DFT results

Calculations on Rh2Si in No. 62 with revPBE+D3 yield a net magnetic moment μ of 0.00 μB/atom.
With r2SCAN+D4, we obtain for green phase BaEr2CuO5 (remark: in its own antiferromagnetic order; 4f moments left out) a net magnetic moment μ of 0.00 μB/atom.
Calculations on AuCu3-type LuPt3 with PBE0 yield a net magnetic moment μ of 0.06 μB/atom.
With BLYP, we obtain for C15 LaRu2 in No. 227 a net magnetic moment μ of 0.00 μB/atom.
Experiment gives MnB (Pnma) a saturation moment per atom of 0.96 μB. Calculations on FeB-type MnB in No. 62 with DFT-r2SCAN yield a net magnetic moment μ of 1.04 μB/atom.
With OFR2, we obtain for WTe2 in Pmn21 a net magnetic moment μ of 0.00 μB/atom.
Calculations on C15 TaCo2 in Fd-3m with AM05 yield a net magnetic moment μ of 0.20 μB/atom.
As measured, YbFeO3 (Pnma) has a saturation moment per atom of 0.009 μB (orthoferrite, in a saturating field, weak ferromagnetic moment of canted antiferromagnet). Calculations on perovskite YbFeO3 with BLYP (remark: in its own antiferromagnetic order) yield a net magnetic moment μ of 0.00 μB/atom.
Measurements on Tb3Fe5O12 (Ia-3d) find a saturation moment per atom of 0.91 μB (garnet, 0 K). With HSEsol, we obtain for terbium iron garnet (Tb3Fe5O12) (remark: 4f moments left out) a net magnetic moment μ of 0.25 μB/atom.
Measurements on GdN (Fm-3m) find a saturation moment per atom of 3.5 μB. With vdW-DF2, we obtain for rock-salt GdN (remark: in its own antiferromagnetic order) a net magnetic moment μ of 0.00 μB/atom.
With vdW-DF2, we obtain for TiBr2 in No. 164 (remark: in its own antiferromagnetic order) a net magnetic moment μ of 0.00 μB/atom.
When Co2FeGa (Fm-3m) is measured, the saturation moment per atom is 1.26 μB. With r2SCAN+D4, we obtain for Co2FeGa in Fm-3m a net magnetic moment μ of 1.28 μB/atom.
With AM05, we obtain for stannite Cu2CoSnS4 (remark: in its own antiferromagnetic order) a net magnetic moment μ of 0.00 μB/atom.
With revPBE, we obtain for CeRhAs in No. 62 a net magnetic moment μ of 0.00 μB/atom.
Calculations on KEuGeS4 in No. 4 with DFT (LDA) (remark: in its own antiferromagnetic order) yield a net magnetic moment μ of 0.00 μB/atom.
With DFT-HSE06, we obtain for MgCr2O4 in No. 227 (remark: in its own antiferromagnetic order) a net magnetic moment μ of 0.00 μB/atom.
Experiment gives Co2MnSi (Fm-3m) a saturation moment per atom of 1.268 μB (L2_1 full Heusler, 4 K, neutron diffraction). Calculations on full-Heusler Co2MnSi with RPBE yield a net magnetic moment μ of 1.25 μB/atom.
With r2SCANh, we obtain for Heusler Ru2MnSi in Fm-3m (remark: in its own antiferromagnetic order) a net magnetic moment μ of 0.00 μB/atom.
Calculations on brownmillerite Sr2Co2O5 in No. 46 with optB86b-vdW yield a net magnetic moment μ of 0.13 μB/atom.
As measured, Pd2MnSn (Fm-3m) has a saturation moment per atom of 1.05 μB. With optB88-vdW, we obtain for Pd2MnSn in Fm-3m a net magnetic moment μ of 1.04 μB/atom.
With OFR2, we obtain for PrNi5 in No. 191 (remark: 4f moments left out) a net magnetic moment μ of 0.26 μB/atom.
With r2SCANh, we obtain for Rh2VSn in No. 139 (remark: in its own antiferromagnetic order) a net magnetic moment μ of 0.00 μB/atom.
Experimentally, CdCr2Se4 (Fd-3m) has a saturation moment per atom of 0.8571 μB (powder, SQUID magnetometry at low temperature). With OFR2, we obtain for spinel CdCr2Se4 in No. 227 a net magnetic moment μ of 0.86 μB/atom.
With vdW-DF-cx, we obtain for orthorhombic GdScO3 (remark: in its own antiferromagnetic order) a net magnetic moment μ of 0.00 μB/atom.